DFT results

| Formula | Space group | System | Theory | Remark | Top optical phonon [cm-1] | measured |
|---|---|---|---|---|---|---|
| zinc silicon phosphide (ZnSiP₂) | #156 | - | PET-OMat-S (machine-learned potential) | without LO-TO splitting | 499 | ZnSiP2 (I-42d): highest zone-centre phonon 494 cm⁻¹ (optical phonon spectroscopy) |
| L12 Ni₃Ge | - | in the unit cell of Ni₃Mn | PBEsol | without LO-TO splitting | 310 | - |
| InSc₂AlN₄ | #115 | - | MACE-MPA-0 (machine-learned potential) | without LO-TO splitting | 658 | - |
| CuAu-type InGaAs₂ | - | +3% [110] uniaxial strain, lateral dimensions fixed | PBE | without LO-TO splitting | 224 | - |
| indium sulfide (In₂S₃) | #166 | (0001) plane strained biaxially by +0.75% | r2SCAN+rVV10 | without LO-TO splitting | 292 | unstrained In2S3 (beta, I41/amd): highest zone-centre phonon 368 cm⁻¹ (300 K, Raman) |
| HfSi₂GeO₈ | #2 | - | MACE-MPA-0 (machine-learned potential) | without LO-TO splitting | 852 | - |
| RbAgBr2 | P-3m1 | - | PBE+D3(BJ) | without LO-TO splitting | 117 | - |
| ZrSi₄C₅ | #156 | - | GFN1-xTB (tight binding) | without LO-TO splitting | 826 | - |
| Hf₂GeSiTe₂ | #115 | - | PET-MAD-S 1.6 (machine-learned potential) | doubtful: it relaxed to a cell whose proportions differ from the given one's by over 8%; without LO-TO splitting | 292 | - |
| alpha-GeTe | R3m | -0.5% biaxial strain in the (11-20) plane | SevenNet-0 (machine-learned potential) | without LO-TO splitting | 127 | unstrained GeTe (rhombohedral, R3m): highest zone-centre phonon 122 cm⁻¹ (A1 mode, Raman) |
| TaGe2Sb | R3m | - | MACE-MPA-0 (machine-learned potential) | doubtful: it relaxed to a cell whose proportions differ from the given one's by over 8%; without LO-TO splitting | 178 | - |
| SnGe | C2/m | - | GFN1-xTB (tight binding) | without LO-TO splitting | 214 | - |
| B1 lead selenide | - | (001) plane strained biaxially by +2% | PBE+rVV10L | without LO-TO splitting | 51 | unstrained PbSe (rock-salt, Fm-3m): zone-centre TO phonon 5.5 meV |
| Sb₃AlAs₄ | #25 | - | PBE | without LO-TO splitting | 284 | - |
| CaAu₂ZrSn₂ | #160 | - | SevenNet-l3i5 (machine-learned potential) | without LO-TO splitting | 175 | - |
| K₂CuGaCl₆ | #225 | - | SevenNet-0 (machine-learned potential) | without LO-TO splitting | 279 | - |
| TaHf5CN5 | P3m1 | - | PET-OMAD-S (machine-learned potential) | without LO-TO splitting | 636 | - |
| FeNi | #123 | in the unit cell of FePd | MACE-MPA-0 (machine-learned potential) | without LO-TO splitting | 151 | - |
| Ga₃NAs₂ | #119 | - | CHGNet 0.3.0+D3(BJ) (machine-learned potential) | without LO-TO splitting | 260 | - |
| ScInO3 | Cm | - | MACE-MPA-0 (machine-learned potential) | without LO-TO splitting | 629 | - |
| NbTiRu₂O₈ | #10 | - | PET-MAD-S 1.6 (machine-learned potential) | without LO-TO splitting | 713 | - |
| CsInMoS₄ | #216 | - | PET-OMat-S (machine-learned potential) | without LO-TO splitting | 436 | - |
| SbInSe2Te | - | sheet, +0.5% biaxial strain in its plane | PBE+D3 | without LO-TO splitting | 189 | - |
| InAl3 | Cmmm | - | PET-OMat-S (machine-learned potential) | doubtful: it relaxed to a cell whose proportions differ from the given one's by over 8%; without LO-TO splitting | 245 | - |